DFT results

When Ta3NbW2C3 (P3m1) is calculated with PBEsol, the atomic volume is 13.2 Å^3/atom.

When MgGa2HfO6 (R3, no. 146) is calculated with MACE-MPA-0 (machine-learned potential), the atomic volume is 10.8 Å^3/atom.

When ScAgCr2O8 (I-4m2) (at 7.5 GPa) is calculated with PET-OMat-S (machine-learned potential), the atomic volume is 12.0 Å^3/atom.

When In2Al2NP3 (Pmm2) (-1.5% uniaxial strain along [010]) is calculated with PET-OMAD-S (machine-learned potential), the atomic volume is 19.7 Å^3/atom.

Experimentally, BiO2 (C2/c) has a volume of 13.98 Å³/atom (diffraction). When BiO2 (C2/c, no. 15) is calculated with HISS, the atomic volume is 14.0 Å^3/atom.

When MgZrAuAg (F-43m, no. 216) is calculated with r2SCAN, the atomic volume is 18.8 Å^3/atom.

We ran HSE06 on InB4P3As2 (Imm2, no. 44) and found that its atomic volume is 14.6 Å^3/atom.

We ran r²SCAN+SOC on SrRhGe3 (I4mm, no. 107) (at 5 gigapascals) and found that its atomic volume is 19.1 Å^3/atom.

We ran N12 on Heusler Co2MnGa (ε_biax = -1% in the (111) plane) and found that its atomic volume is 11.1 Å^3/atom.

We ran r²SCAN-L on VCuN (P4/nmm, no. 129) (at 12 gigapascals) and found that its atomic volume is 9.7 Å^3/atom.

We ran WC on ordered In0.25Ga0.75As (Amm2, no. 38) and found that its atomic volume is 24.1 Å^3/atom.

We ran SOGGA on Sc2InAlN4 (Pm) and found that its atomic volume is 13.2 Å^3/atom.